## tetragonal HfO$_2$, +2% [001] uniaxial strain, lateral dimensions fixed
PBE results
theoretical smallest direct gap: 4.734 eV
experiment: unstrained HfO2 (monoclinic, P21/c): smallest direct gap 5.61 eV (powder, 300 K, diffuse reflectance)

## Na$_2$NbAsO$_6$ (R32)
PBE results
theoretical smallest direct gap: 2.036 eV

## CaSrTi$_2$O$_6$ (Amm2), -1% isotropic strain within the (001) plane
LDA results
theoretical smallest direct gap: 2.388 eV

## Ga2AlSb3 (I-4m2), +1.5% shear strain between [110] and [001]
HSE06@PBE results
theoretical smallest direct gap: 0.669 eV

## CaAl2Si2-type BaCd$_2$As$_2$
HSE03 results
theoretical smallest direct gap: 0.788 eV
experiment: band gap 0.4 eV (CaAl2Si2-type trigonal, ceramic, four-probe electrical resistivity versus temperature)

## 1T-HfSe$_2$, uniaxial strain ε = -1.5% along [11$\bar{2}$0]
PBEsol0 results
theoretical smallest direct gap: 2.695 eV
experiment: unstrained HfSe2 (1T, P-3m1): smallest direct gap 2.02 eV (reflectivity)

## MgZnO2 (Cm), +2.4% uniaxial strain along [010]
PBE+D3(BJ) results
theoretical smallest direct gap: 1.891 eV
experiment: MgZnO2 (alloy, P63mc): band gap 4.5 eV (film)

## SrAl$_2$TiO$_6$ (R32)
TPSS results
theoretical smallest direct gap: 2.000 eV

## tetragonal TlInSe2 (I4/mcm)
SCAN results
theoretical smallest direct gap: 0.953 eV
experiment: smallest direct gap 1.36 eV (TlSe type, single crystal, forbidden direct transition, extrapolated to zero pressure, optical absorption)

## Sb$_2$OS$_2$, nanosheet, uniaxial strain of +2.4% in the sheet plane, transverse to the shortest primitive vector
LDA results
theoretical smallest direct gap: 1.953 eV

## brookite (TiO$_2$), +1.5% isotropic strain within the (100) plane
PBE results
theoretical smallest direct gap: 2.485 eV
experiment: unstrained TiO2 (brookite, Pbca): band gap 3.0 eV

## Sn2Pt2S7Se (P3m1), -2.25% biaxial strain in the (0001) plane
HSE06@PBE results
remark: doubtful: the step to a band edge, which was taken from another method's bands, may not hold here
theoretical smallest direct gap: 2.086 eV

## ordered W$_{0.25}$Mo$_{0.75}$Te$_2$ (Imm2)
vdW-DF-cx results
theoretical smallest direct gap: 0.949 eV

## ordered Sn$_{0.5}$Si$_{0.5}$O$_2$ (F$\bar{4}$3m)
LDA results
theoretical smallest direct gap: 3.106 eV

## rocksalt RbBr (Fm$\bar{3}$m), -1.5% isotropic strain within the (110) plane
GW (G0W0 from PBE) results
theoretical smallest direct gap: 6.635 eV
experiment: unstrained RbBr (rocksalt, Fm-3m): band gap 7.4 eV

## YbS (Fm$\bar{3}$m), using the YbSe cell parameters
HSE06+SOC results
theoretical smallest direct gap: 1.078 eV